First-principles data

According to HSE06, CdCu₂GeS₃Te [No. 8] has a calculated bandgap energy of 1.25 eV.

At the HSE06 level, GeNa₂Se₃ [No. 14] shows a calculated bandgap energy of 2.66 eV. Measurements on GeNa2Se3 (P21/c) find a band gap of 2.6 eV (absorption edge in optical transmission).